Computed values

Compound  Space group  Case  measured  Theory  V/N [Å3/atom]
InGa₂N₃  Cm, no. 8  -2% equibiaxial strain in (100)  -  DFT (PBE)  12.8
MgNi₃O₄  R3̄m, no. 166  -  -  DFT (PBEsol)  8.8
TiNbN₂  Pmm2, no. 25  -  -  DFT (PBEsol)  10.1
Cd2SSe  P4/nmm  -  -  DFT (LDA)  20.7
HgCdSeTe  I-4m2  -  -  PET-OMat-S (machine-learned potential)  33.4
HfTi₂Nb₃C₅N  Cm, no. 8  -  -  DFT (r2SCAN)  11.0
ordered In₀.₅Ga₀.₅N  R3̄m, no. 166  4 GPa  -  optB88-vdW  11.4
rhombohedral BiAlO3  R3c  at 5 GPa  -  PET-OMat-S (machine-learned potential)  11.0
Sc₂LaAlO₆  R3, no. 146  -  -  MS2  11.5
S (elemental sulfur)  Pm3̄m, no. 221  -  S (Fddd): volume = 25.76 Å³/atom (298 K, diffraction)  vdW-DF-cx  17.1
YSc₂In₂N₅  Cm, no. 8  -  -  SevenNet-0 (machine-learned potential)  12.8
In₂SbBr  P6̄m2, no. 187  4 GPa  -  PBE+D3(BJ)  24.9
HfV3Si8  Amm2  -1.5% uniaxial strain along [001]  -  PET-OMat-S (machine-learned potential)  13.8
ordered CdSe₀.₅Te₀.₅  P6̄m2, no. 187  -  -  DFT (PBE)  26.6
WVC₂  Pmm2, no. 25  -  -  PET-MAD-S 1.6 (machine-learned potential)  9.9
Sr2ZnMoO6  Fm-3m  -1% uniaxial strain along [001]  unstrained Sr2ZnMoO6 (I4/m): volume = 12.46 Å³/atom (diffraction)  CHGNet 0.3.0+D3(BJ) (machine-learned potential)  12.7